Calculated properties

lithia (Pnma), uniaxial strain ∥ [001]: +1.5%, transverse dimensions constant
functional: r2SCAN-L
remark: doubtful: the differences between the cells may be largely numerical noise or rounding
mean electron mass: 0.80 m_e

Ni11Si5 (Pm-3m)
functional: DFT-HSE06
volume: 10.6 Å³/atom

InB3N2As2 (Pmm2)
functional: DFT-HSE06
calculated smallest direct gap: 0.512 eV

MoCo5 (Cmmm)
functional: DFT-PBEsol
volume: 10.9 Å³/atom

Ba6Pd5O15 (R32)
functional: PBEsol+DMFT
largest lasting moment of a d shell in the paramagnet: 1.664 μB
largest instantaneous moment of a d shell: 1.748 μB

calcium thioaluminate (I422)
functional: DFT-HSE06
calculated smallest direct gap: 4.830 eV
experiment: CaAl2S4 (Fddd): band gap 4.63 eV (single crystal, 300 K, optical energy gap)

FePt2Ag (P4/mmm)
functional: DFT (LDA)
calculated band gap: 0.00 eV

LaRu2Ge (Cmcm)
functional: vdW-DF-cx
remark: doubtful: it includes the strain energy of another functional's geometry
energy of formation: -0.43 eV/atom

C2N4O4S3 (C2/c), P = 4.5 GPa
functional: r2SCAN+D3(BJ)
longest distance from S to its first shell of neighbours: 1.707 Å
change in volume: -16.63 %

In6GaN7 (R3), +1.2% axial strain in the [1-100] direction
functional: DFT-HSE06
calculated band gap: 0.69 eV

Cs5AuAsP (R3m)
functional: DFT-HSE06
lattice constant a: 6.232 Å
lattice constant c: 28.34 Å
density: 5.055 g/cm³
mean distance to the nearest neighbour: 3.230 Å

CaZnSe2 (I-42d)
functional: DFT-PBEsol
lowest optical phonon at the zone centre (negative if imaginary): 55.68 cm⁻¹
mean electronic relative permittivity: 6.653
long-wavelength refractive index (mean over directions): 2.579